C5H8N4OS (P21/c): theory against experiment

Volume: calculated: r²SCAN+rVV10 9.64 Å³/atom | experiment: 10.23 Å³/atom (293 K, diffraction)